Computed values

At the r²SCAN+rVV10 level, monoclinic ZrSnPtS4Se2 (space group Cm, no. 8) shows a volume of 23 Å³/atom.

According to r2SCAN meta-GGA, orthorhombic Hf2SnGeO8 (space group Cmmm, no. 65) has a volume of 12 Å³/atom.

At the PET-OMat-S (machine-learned potential) level, orthorhombic Sc3TiGa2Co6 (space group Immm, no. 71) shows a volume of 14 Å³/atom.

At the PET-OMAD-S+D3(BJ) (machine-learned potential) level, gamma-InSe (space group R3m) shows a volume of 27 Å³/atom.

According to GGA-PBEsol, LiSrCuF6 (space group P312) (+1.5% uniaxial strain along [1-100]) has a volume of 13 Å³/atom.

According to r²SCAN+SOC, tetragonal cadmium indium selenide (CdIn2Se4) (space group I-42m, no. 121) has a volume of 29 Å³/atom.

At the HSE06 hybrid DFT level, orthorhombic SrCaAu2P2 (space group Imm2, no. 44) shows a volume of 22 Å³/atom.

According to PET-OMat-S (machine-learned potential), hexagonal TiAl2 (space group P63/mmc, no. 194) has a volume of 16 Å³/atom. In experiments on TiAl2 (Cmmm), the volume is 16.09 Å³/atom (diffraction).

At the r2SCAN meta-GGA level, tetragonal Cu8Ge (space group I4/mmm, no. 139) shows a volume of 12 Å³/atom.

According to r2SCAN meta-GGA, tetragonal VNi (space group P4/nmm, no. 129) has a volume of 12 Å³/atom.

At the rVV10 level, cubic Ni3Sb (space group Pm-3m, no. 221) shows a volume of 13 Å³/atom. In the lab, Ni3Sb (Pmmn) shows a volume of 13.02 Å³/atom (diffraction).

According to r2SCAN meta-GGA, GeSi2 (space group Imma) (-2% biaxial strain in the (001) plane) has a volume of 20 Å³/atom.

According to GGA-PBEsol, rhombohedral Ga5Al2P3Sb4 (space group R3m, no. 160) (under biaxial strain of -1.5% in the (0001) plane) has a volume of 24 Å³/atom.

At the DFT-LDA level, hexagonal GaSH (space group P-6m2, no. 187) shows a volume of 12 Å³/atom.

At the SevenNet-l3i5 (machine-learned potential) level, tetragonal Zr2PdIn (space group P4/mmm, no. 123) shows a volume of 21 Å³/atom.

At the optPBE-vdW level, Ta8Hg (space group I4/mmm) shows a volume of 19 Å³/atom.

At the HSE06 hybrid DFT level, α-calcium fluoride shows a volume of 14 Å³/atom. In experiments on CaF2 (Fm-3m), the volume is 13.59 Å³/atom (diffraction).

According to HSE06 hybrid DFT, Hg2SnGeP4 (space group I-4) has a volume of 24 Å³/atom.

At the r2SCAN meta-GGA level, Mg3HfTi2Ir3Ga3 (space group Imm2) shows a volume of 15 Å³/atom.

According to AM05, orthorhombic Sr2Ru4Ge2AsP (space group Amm2, no. 38) (under biaxial strain of +2% in the (100) plane) has a volume of 19 Å³/atom.

According to MACE-MPA-0 (machine-learned potential), zinc-blende cadmium telluride (space group F-43m, no. 216) (under uniaxial strain of -1.6% in the [110] direction) has a volume of 37 Å³/atom. Experiment gives unstrained CdTe (F-43m) a volume of 34.01 Å³/atom (diffraction).

At the PBEsol+D3(BJ) level, triclinic ordered Al0.5Ga1.5Te3 (space group P1, no. 1) shows a volume of 29 Å³/atom.

According to HSE06 hybrid DFT, cubic AuBC4N4 (space group P-43m, no. 215) has a volume of 19 Å³/atom.

According to r2SCAN meta-GGA, ScAlWO6 (space group P312) has a volume of 11 Å³/atom.